First-principles data

compound, space group, system, measured, functional, remark, result
Mo₃S₃Se₅W, Pm, "Cl_{S} (site 1 of 3), substituted fraction x = 1/6", -, HSE06+D3(BJ), doubtful: it includes the strain energy of another functional's geometry, substitutional energy 1.54 eV
Cs₄RbCuSb₂ (cesium rubidium copper antimonide), R3̄m, "(112̄0) surface plane, film thickness 12.7 Å", -, DFT-r2SCAN, -, calculated VBM–CBM gap 0.57 eV
MnCl₄ (manganese chloride), C2/c, "Clᵢ×, 30-site supercell", -, DFT-HSE06, -, calculated maximum gap around the Fermi energy 1.475 eV; calculated energy of the lowest unoccupied state relative to the highest occupied state 1.475 eV; total spin moment per cell 19 Bohr magnetons; highest spin moment of any atom 3.750 Bohr magnetons
BiCa₄N₂SbZn₂, I4/mmm, -, -, PET-OMAD-S (machine-learned potential), -, enthalpy of formation -0.77 eV/atom
C₂N₃Nb₄W, P3m1, "Si_{C} (site 2 of 2), 12.5% Si-doped", -, r2SCAN+SOC, -, DOS within ~0.4 eV of E_F 0.347 states/eV per atom
TiNi3Si4, Pm, "neutral Ti interstitial, 32-atom cell, from the pure elements", -, DFT-r2SCAN, doubtful: a label or description may not fit the structure that was computed, E_form -0.75 eV
RhAuIn₄ intermetallic, P4/mmm, "(101) surface plane, film thickness 11.1 Å", -, DFT-HSE06, doubtful: it includes the strain energy of another functional's geometry, surface formation energy 0.80 J/m^2
TiCo₃ intermetallic, P6₃/mmc, -, TiCo3 (Pm-3m): volume 11.38 Å³/atom (diffraction), DFT-r2SCAN, doubtful, volume per atom 11.6 Å^3/atom
SrNiAgGe, P4/nmm, -, -, DFT-PBEsol, -, volume per atom 21.1 Å^3/atom
1T-CrSe₂, -, -, -, rev-vdW-DF2, -, volume per atom 19.8 Å^3/atom
Co2Ni8Zn, C2/m, "(001) surface, 10.6 Å film", -, DFT-PBEsol, -, DOS within ~0.2 eV of E_F 1.202 states/eV per atom; spin polarisation in the vicinity of the Fermi level -65.82 %; highest spin moment of any atom 1.962 Bohr magnetons
Hf2CrIn, P4/mmm, "neutral O interstitial, 32-atom cell", -, TASK, -, DOS within ~0.4 eV of E_F 0.535 states/eV per atom
Sr2FeTaO6, P21/c, "(010) surface, 11.2 Å film", -, r2SCAN+rVV10, not the ground state, highest spin moment of any atom 4.001 Bohr magnetons
In₃LiNa₂Nb₃Rh₃, Imm2, -, -, r2SCAN+SOC, doubtful, average electron effective mass 0.23 m_e
HfSn₂Se₆ (hafnium tin selenide), R3̄, "Te_{Se}, substituted fraction x = 1/24", -, MS-PBEl, doubtful: it includes the strain energy of another functional's geometry, substitutional energy 0.47 eV
LaYAgCu intermetallic, F4̄3m, "Ca_{Y}, substituted fraction x = 1/8", -, DFT (LDA), -, DOS within ~0.4 eV of E_F 0.916 states/eV per atom
Ta2Si, I4/mcm, "In substituting for Si, 1 in 8", -, BEEF-vdW, -, DOS within ~0.4 eV of E_F 0.613 states/eV per atom
Al₃BNP₃(010) surface, Cm, film thickness 7.0 Å, -, DFT-PBEsol, -, CBM depth below vacuum 4.30 eV
Cs₂NaAs (cesium sodium arsenide), P6₃/mmc, -, -, DFT-r2SCAN, -, hole effective mass m_h* harmonically averaged over directions 2.730 m_e
Al₄As₄GaP(010) surface, Imm2, film thickness 10.0 Å, -, HSEsol, doubtful: it includes the strain energy of another functional's geometry, surface formation energy 0.91 J/m^2
CoPt₂Al₄ intermetallic, C2/m, -, -, DFT-r2SCAN, -, DOS within ~0.4 eV of E_F 0.203 states/eV per atom
TiVO4, Pmma, -, -, DFT-HSE06, doubtful: it includes the strain energy of another functional's geometry, enthalpy of formation -2.88 eV/atom
HfIr6Si4, P-6m2, "neutral Ir vacancy (11-fold site), 33-atom cell", -, DFT-r2SCAN, -, average displacement of first-nearest-neighbor atoms away from the defect site -0.054 Å; max. displacement of host atoms 0.235 Å
MoRh₈ intermetallic, I4/mmm, -, -, rev-vdW-DF2, doubtful: it includes the strain energy of another functional's geometry, enthalpy of formation -0.12 eV/atom
PdNi₄AlP (palladium nickel aluminum phosphide), P4/mmm, "Pt_{Pd}, substituted fraction x = 1/4", -, DFT (LDA), -, DOS within ~0.4 eV of E_F 0.306 states/eV per atom
La₂ZnN₂ (lanthanum zinc nitride), I4/mmm, "O_{N}, substituted fraction x = 1/10", -, SevenNet-l3i5 (machine-learned potential), -, substitutional energy -2.89 eV
AsIn₄P₂Sb(112̄0) surface, P3m1, film thickness 10.7 Å, -, DFT-HSE06, -, calculated VBM–CBM gap 1.34 eV
Pb2Cd2S3Te, Pm, "neutral Cd vacancy (next to 3 S and 1 Te), 32-atom cell", -, DFT-HSE06, -, calculated maximum gap around the Fermi energy 1.633 eV; calculated energy of the lowest unoccupied state relative to the highest occupied state 0.000 eV
HfW₃C₄ (hafnium tungsten carbide), C2/m, -, -, r2SCAN+SOC, doubtful: it includes the strain energy of another functional's geometry, enthalpy of formation -0.15 eV/atom
Ga₆AlAs₇ (gallium aluminum arsenide), I4̄m2, "P_{As} (site 4 of 4), substituted fraction x = 1/14", -, DFT-r2SCAN, -, substitutional energy -0.14 eV
Hf5Ga2C3, P-1, "neutral Hf interstitial, 30-atom cell, from the pure elements", -, SOGGA, doubtful: it includes the strain energy of another functional's geometry, E_form 1.15 eV
NiAu₅ intermetallic, C2/m, -, -, PET-OMat-S (machine-learned potential), -, K_0 142 GPa